Simulation summary

| Formula | Symmetry | System | Theory | Remark | Result | observed |
|---|---|---|---|---|---|---|
| Y4Co4Ga | C2/m | - | MS-PBEl | - | V/N 19.0 A^3/atom | - |
| TiPtCoCu | Pmmm | - | LDA | - | electronic density of states near the Fermi level (within about 0.2 eV) 0.249 states/eV per atom; avg. Fermi velocity vF 3.372 10⁵ m/s | - |
| Ta6HfRu | I4/mmm | - | r²SCAN | - | mass density 16.01 g cm⁻³; mean NN distance 2.824 Å; lattice constant a 4.665 Å; unit cell dimension c 13.01 Å; average distance from the Hf site to its 8 nearest neighbors 2.835 Å | - |
| Na2Fe2OSe2 | I4/mmm | ↑↓↑↓ spin order | LDA | - | maximum site-projected spin moment 2.244 Bohr magnetons | Na2Fe2OSe2 (I4/mmm): ordered moment = 3 μB (powder, for Fe, 57Fe Mössbauer hyperfine field extrapolated to 0 K) |
| Mg5PdIn2 | I4/mmm | +1% biaxial strain parallel to (001) | GGA-PBEsol | doubtful | electronic density of states near the Fermi level (within about 0.2 eV) 0.334 states/eV per atom | - |
| V3IrNi3Si5 | R3m | - | GGA-PBEsol | - | V/N 13.8 A^3/atom | - |
| CaOsF6 | R-3m | - | SCAN+rVV10 | doubtful: it includes the strain energy of another functional's geometry | E_f -2.66 eV/atom | - |
| VB2F8 | C2/m | - | HSE06+D3(BJ) | - | total magnetic moment per atom 0.27 μ_B/atom | - |